compound & space group & system & method & theoretical band gap [eV] & measured \\
\hline
MgCd4O5 & Cm & at p = 10 GPa & HSE06@PBE & 1.5 & - \\
Ag3Bi2SbS6 & P-3m1 & - & HSEsol & 0.7 & - \\
Mo4S5Se3 & Pm & +1.6% biaxial strain in the (001) plane & GFN1-xTB (tight binding) & 1.1 & - \\
TiSiC2 & P3m1 & - & PBE0 & 2.2 & - \\
rutile GeO2 & - & (001) in-plane biaxial strain of +1.5% & GW (G0W0 from PBE) & 2.6 & unstrained GeO2 (rutile, P42/mnm): band gap 4.68 eV (10 K, optical absorption) \\
PtSe2 & - & 2D form, biaxial in-plane strain ε = +4.8% & GFN1-xTB (tight binding) & 0.8 & - \\
2H-WSe2 & P6_3/mmc & - & GW (G0W0 from PBE) & 1.2 & band gap 1.2 eV (n-type) \\
Ni3GeSi2 & Pmm2 & (001) in-plane biaxial strain of +2% & RPBE & 0.0 & - \\
HfZrN & Cmmm & uniaxial [010] strain of +2% & vdW-DF-cx & 0.0 & - \\
YPt2InP & P4/nmm & at 15 GPa & DFT-LDA & 0.0 & - \\
P4S5 & P2_1/m & shear strain of +5.4% between the [100] and [010] directions & rev-vdW-DF2 & 2.0 & - \\
rock-salt AlN & - & - & HSEsol & 6.0 & AlN (hexagonal): band gap 6.2 eV (300 K, direct) \\
MgZnCd2O4 & Cmc2_1 & - & PBEsol+D3(BJ) & 0.6 & - \\
In8N5P3 & P3m1 & -3% biaxial strain in the (0001) plane & DFT (PBE) & 0.0 & - \\
HfZrC2 & R-3m & +2% biaxial strain in the (0001) plane, other dimensions held & DFT-LDA & 0.0 & - \\
rhombohedral BiFeO3 & R3c & - & PBE0 & 4.0 & - \\
Pd4GeSi3 & Pm & ε_biax = -3% in the (010) plane, all other strains zero & r2SCAN meta-GGA & 0.0 & - \\
zinc-blende GaN & F-43m & - & PW91 & 1.8 & band gap 3.23 eV (β, 300 K, direct) \\
ZrPtS4 & P2/m & shear strain of +6.75% between the [010] and [001] directions & vdW-DF-cx & 0.2 & - \\
ZrPtSe4 & - & 2D form & HSE06@PBE & 0.7 & - \\
In3As2Sb & P3m1 & -1.5% uniaxial strain along [11-20] & r2SCAN meta-GGA & 0.0 & - \\
LiH & Fm-3m & -2% biaxial strain in the (001) plane & AM05 & 2.5 & - \\
BiTaF8 & Cmmm & at p = 1.5 GPa & HSE06@PBE & 5.0 & - \\
MoP & P6_3/mmc & (0001) in-plane biaxial strain of +2% & rev-vdW-DF2 & 0.0 & unstrained MoP (P-6m2): band gap 0 eV (a metal, no gap) \\
RhAl & R-3m & on the lattice of CoAl & DFT (PBE) & 0.0 & - \\
simple cubic Si & - & - & PBE+D3(BJ) & 0.0 & Si (Fd-3m): band gap 1.14 eV (undoped) \\
GeSSe & - & 2D form, same cell size and shape as SnSSe & HSE06@PBE & 1.1 & - \\
ZrBeSi & P6_3/mmc & (10-10) in-plane biaxial strain of +1.5% & HSE06 hybrid DFT & 0.0 & - \\
Ni4GeSi & P-6m2 & at p = 6 GPa & DFT (PBE) & 0.0 & - \\
HfZrGe2O8 & I-4 & (001) in-plane biaxial strain of -4.5% & HSE06@PBE & 6.4 & - \\
BiGaO3 & R3c & - & HSE06@PBE & 4.3 & - \\
HfTi3O8 & P2 & uniaxial strain ∥ [001]: +2%, transverse dimensions constant & DFT (PBEsol) & 2.6 & - \\